DFT results

| Compound | Space group | Case | Theory | Remark | Result | measured |
|---|---|---|---|---|---|---|
| B1 Ni4 Yb1 | #191 | - | GGA-PBEsol | - | a-axis length 4.908 angstrom; unit-cell edge length c 6.815 angstrom | a = 4.938 Å (298 K) |
| Ca2NiN2 | I4/mmm | As substituting for N, 1 in 12 | HSE | - | a-axis length 3.628 angstrom; unit-cell edge length c 12.39 angstrom; d_avg (doped site to nearest atom) 2.145 angstrom; change in cell volume per atom 5.613 % | - |
| As2 Cd1 Sn2 | #166 | - | r²SCAN | - | a-axis length 4.063 angstrom; unit-cell edge length c 25.90 angstrom; calculated density 6.724 g cm⁻³; average distance from each atom to its closest neighbor 2.791 angstrom; minimum interatomic distance 2.760 angstrom | - |
| Bi2 Ga2 Sb2 Te9 | #12 | - | rev-vdW-DF2 | - | a-axis length 20.25 angstrom; unit-cell parameter b 4.244 angstrom; unit-cell edge length c 13.79 angstrom; calculated density 6.810 g cm⁻³; average distance from each atom to its closest neighbor 2.925 angstrom; lattice parameter β (conventional cell) 126.7 deg | - |
| Al3 Co4 Ta1 | #139 | - | r²SCAN | - | a-axis length 4.101 angstrom; unit-cell edge length c 11.60 angstrom; calculated density 8.467 g cm⁻³; average distance from each atom to its closest neighbor 2.494 angstrom; minimum interatomic distance 2.483 angstrom | - |
| Mg4 Nb1 Rh5 | #123 | substitutional vanadium on the niobium site, 1 of 4 replaced | r²SCAN | - | a-axis length 3.118 angstrom; unit-cell edge length c 15.41 angstrom; mean dopant-site bond length (CN = 8) 2.672 angstrom; change in cell volume per atom -1.122 % | - |
| Ba2 O6 Sn1 Zr1 | #225 | - | r²SCAN | - | a-axis length 8.331 angstrom | - |
| Co2 Li1 Zr2 | #71 | - | r²SCAN | - | a-axis length 4.082 angstrom; unit-cell parameter b 5.267 angstrom; unit-cell edge length c 7.250 angstrom; calculated density 6.546 g cm⁻³; average distance from each atom to its closest neighbor 2.437 angstrom; average distance between Li and its 4 nearest neighbours 2.537 angstrom | - |
| ordered Ta3.5Nb0.5N3 | #12 | - | GGA-PBEsol | doubtful: the k-mesh, or the interpolation on it, may be too coarse | a-axis length 6.151 angstrom; unit-cell parameter b 8.554 angstrom; unit-cell edge length c 6.170 angstrom | - |
| fluorite-type PtAl2 | #225 | substitutional tin on the platinum site (Sn_Pt), 1 of 16 replaced | r²SCAN | - | a-axis length 5.936 angstrom; mean dopant-site bond length (CN = 8) 2.775 angstrom; change in cell volume per atom 1.591 % | - |
| F6 In1 K1 Rb2 | #87 | substitutional germanium on the indium site (Ge_In), 1 of 4 replaced | r²SCAN | - | a-axis length 6.333 angstrom; unit-cell edge length c 9.221 angstrom; mean dopant-site bond length (CN = 6) 1.995 angstrom; change in cell volume per atom -0.959 % | - |
| Ir4 Mg1 Sb3 Sr2 | #115 | substitutional tin on the antimony site (Sn_Sb) (5-fold site), 1 of 12 replaced | r²SCAN | - | a-axis length 4.378 angstrom; unit-cell edge length c 11.19 angstrom; mean dopant-site bond length (CN = 5) 2.664 angstrom; change in cell volume per atom 0.138 % | - |
| chalcopyrite CuGaS2 | I-42d | Li substituting for Cu, 1 in 10 | r²SCAN | - | a-axis length 5.334 angstrom; unit-cell edge length c 10.51 angstrom; mean dopant-site bond length (CN = 4) 2.366 angstrom; change in cell volume per atom 0.561 % | - |
| B4 Ga3 P7 | #119 | - | HSE | - | a-axis length 3.438 angstrom; unit-cell edge length c 35.52 angstrom | - |
| Ba3MnNb2O9 | P-3m1 | - | r²SCAN | - | a-axis length 5.824 angstrom; unit-cell edge length c 7.160 angstrom | a = 5.804, c = 7.133 Å (1.5 K, neutron powder diffraction) |
| eulytite-type Bi4Ge3O12 | - | - | r²SCAN | - | a-axis length 10.54 angstrom | a = 10.513 Å (X-ray diffraction) |